{"compound": "tetragonal ordered CaCd₀.₅Zn₀.₅O₂", "space_group": "P4/mmm, tetragonal", "method": "DFT (PBE)", "remark": "doubtful: the gap is so narrow that the bands may be crossed or inverted", "computed minimum vertical band gap [eV]": 0.810}
{"compound": "trigonal BeZn₃S₄", "space_group": "P3m1, trigonal", "method": "PBE0@PBE", "computed minimum vertical band gap [eV]": 4.650}
{"compound": "cubic ZrSiO₄", "space_group": "F-43m, cubic", "method": "GW (G₀W₀@PBE)", "computed minimum vertical band gap [eV]": 6.900}
{"compound": "monoclinic LaLuSi₂O₇", "space_group": "C2, monoclinic", "system": "+4.5% [100]/[010] shear strain", "method": "PBE0@PBE", "computed minimum vertical band gap [eV]": 7.527}
{"compound": "monoclinic ordered Al₁.₅Ga₀.₅O₃", "space_group": "Cm, monoclinic", "system": "ε_biax = +4.5% in the (010) plane", "method": "DFT (PBE)", "computed minimum vertical band gap [eV]": 3.346, "lab value": "Al1.5Ga0.5O3 (alloy, R-3c): band gap = 7.88 eV (film, XPS energy-loss onset)"}
{"compound": "AlN", "system": "uniaxial strain ∥ [0001]: -1.6%", "method": "GW (G₀W₀@PBE)", "computed minimum vertical band gap [eV]": 5.682, "lab value": "unstrained AlN (adamantine, P63mc): band gap = 6.2 eV (300 K)"}
{"compound": "vacancy-ordered double perovskite Rb₂SnBr₆", "method": "HSE06@PBE", "computed minimum vertical band gap [eV]": 2.308}
{"compound": "trigonal YGaAl₂N₄", "space_group": "P3m1, trigonal", "method": "GW (G₀W₀@PBE)", "computed minimum vertical band gap [eV]": 3.105}